Computed values

| compound | space group | case | method | remark | result | experiment |
|---|---|---|---|---|---|---|
| GeSiCSn | R3m | neutral Si-site vacancy, periodic cell with 28 atoms | DFT (LDA) | - | D(E) averaged from about 0.4 eV below to about 0.4 eV above EF 0.191 states/eV per atom | - |
| Mg4ZnHg3Se2Te6 | Cm | - | DFT-PBE | - | calculated density 5.339 g/cm³; mean NN distance 2.703 Å; a-axis length 12.69 Å; b-axis length 9.094 Å; cell length c 9.098 Å; conventional unit cell angle β 90.11 ° | - |
| MoAg | P21/m | - | MACE-MPA-0 (machine-learned potential) | - | V/N 16.9 Å^3/atom | - |
| L12 NbCo3(111) | - | 10.3 Å thick layer | DFT-PBEsol | - | mean NN distance 2.490 Å; vertical distance between the film's topmost and bottommost nuclei 8.232 Å; minimum nearest-neighbour distance 2.467 Å | - |
| HfTaTiVSi8 | Cm | - | DFT-r2SCAN | doubtful: it includes the strain energy of another functional's geometry | E_f -0.37 eV per atom | - |
| SnSSe | C2/m | 2D form, 3-layer-thick film | DFT-r2SCAN | - | ionization potential (IP) 6.46 eV | - |
| ordered Ta0.75Nb0.25C | Pm-3m | Hf replacing Nb, 1 out of 4 | DFT-PBE | - | a-axis length 4.486 Å; ⟨d⟩ from the doped site to its 6 NNs 2.257 Å; volume change per atom 0.633 % | - |
| ordered Zr0.5Ti0.5O2 | I41/a | - | DFT-PBEsol | - | calculated density 5.288 g/cm³; mean NN distance 1.895 Å; a-axis length 4.950 Å; cell length c 10.41 Å; Zr–neighbour distance averaged over the 4 closest atoms 2.141 Å; Ti–neighbour distance averaged over the 4 closest atoms 1.846 Å | Zr0.5Ti0.5O2 (orthorhombic, Pbcn): density 5.06 g/cm³ |
| MnCo(11-20) | P-6m2 | 6.1 Å thick layer | DFT-r2SCAN | - | magnetization M 2.65 μB/atom | - |
| SrCuP | P63/mmc | S substituting for P, 1 in 8 | DFT-PBE | - | ΔE_sub -0.17 eV | - |
| ordered In0.5Ga0.5Bi | P42/nmc | - | SevenNet-l3i5 (machine-learned potential) | - | E_f 0.05 eV per atom | - |
| parascandolaite (KMgF3) | - | - | DFT (LDA) | - | V/N 12.2 Å^3/atom | volume 12.70 Å³/atom (diffraction) |
| TaW5Mo2 | Pm | neutral W-site vacancy (next to 1 Mo, 1 Ta and 6 W), 32-site supercell, all Δμ = 0 relative to the elemental phases | r²SCAN+D3(BJ)-ATM | doubtful: it includes the strain energy of another functional's geometry | defect formation enthalpy ΔHf 4.27 eV | - |
| ordered Ta0.25Nb0.75O2 | Cmmm | - | DFT-PBEsol | - | D(E) averaged from about 0.4 eV below to about 0.4 eV above EF 0.468 states/eV per atom | - |
| Cu2Sb(100) | P4/nmm | 8.1 Å thick layer | PET-OMat-S (machine-learned potential) | - | surface energy 0.87 J m⁻² | - |
| WC-type NbN(11-20) | P-6m2 | 10.4 Å thick layer | DFT-PBE | - | mean NN distance 2.171 Å; vertical distance between the film's topmost and bottommost nuclei 8.690 Å; minimum nearest-neighbour distance 2.058 Å | - |
| AuHg3SO | Pmm2 | - | DFT (LDA) | doubtful: it relaxed to a cell whose proportions differ from the given one's by over 8% | V/N 18.8 Å^3/atom | - |
| ordered ZnS0.8Te0.2(100) | I-4m2 | 5.8 Å thick layer | DFT (LDA) | - | calculated band-gap energy 1.15 eV | - |
| InGa6Sb7 | Imm2 | - | DFT-PBEsol | - | a-axis length 4.367 Å; b-axis length 30.56 Å; cell length c 6.163 Å | - |
| TiSiC2 | P3m1 | neutral Si-site vacancy (site 2 of 2), -1.5% biaxial epitaxial strain on (0001) (ordered-phase indexing), 32-atom simulation cell, elemental phases as reference | AM05 | doubtful: it includes the strain energy of another functional's geometry | defect formation enthalpy ΔHf 6.07 eV | - |
| ordered Ba0.5Sr0.5O(11-20) | R-3m | 3.8 Å thick layer | DFT-r2SCAN | - | ionization potential (IP) 3.25 eV | - |
| GeSi2 | I-4m2 | neutral Ge on the Si site (next to 4 Si), periodic cell with 30 atoms | rev-vdW-DF2 | - | calculated largest Eg near the Fermi energy 0.590 eV; calculated HOMO-LUMO gap 0.590 eV | - |
| HfSnO4(001) | P21/c | 10.7 Å thick layer | DFT (LDA) | - | calculated band-gap energy 2.22 eV | - |
| Hg2ZnTeS2 | Imm2 | - | PET-MAD-S 1.6 (machine-learned potential) | - | bulk modulus B 52 GPa | - |
| ordered WSe0.5Te1.5 | P3m1 | neutral Se-site vacancy, 24-site supercell, all Δμ = 0 relative to the elemental phases | rev-vdW-DF2 | - | defect formation enthalpy ΔHf 3.61 eV | - |
| Ga3As2Sb | C2 | - | PET-OMAD-S (machine-learned potential) | - | V/N 24.5 Å^3/atom | - |
| Mg2CdZnO4 | Pm | - | DFT-PBEsol | doubtful | static dielectric constant κ 8.1 | - |
| rutile SnO2(100) | P42/mnm | 11.9 Å thick layer | r²SCAN+rVV10 | doubtful: it includes the strain energy of another functional's geometry | surface energy 1.74 J m⁻² | - |
| InB2N3 | - | neutral N-site vacancy in a sheet, periodic cell with 24 atoms | HSE06@PBE | doubtful | calculated largest Eg near the Fermi energy 1.629 eV | - |
| Ni2CuSn(100) | Ama2 | 6.4 Å thick layer | DFT-PBEsol | - | surface energy 1.43 J m⁻² | - |
| A-type Y2O3(11-20) | - | 7.3 Å thick layer | WC | doubtful: it includes the strain energy of another functional's geometry | surface energy 1.48 J m⁻² | Y2O3 (cubic, Ia-3): mean surface energy 1.66 J/m² (surface enthalpy) |
| Ti4PtNi3Si4 | Pm | neutral Ni vacancy (site 1 of 3), 24-atom cell, from the pure elements | DFT-PBEsol | - | defect formation enthalpy ΔHf 2.51 eV | - |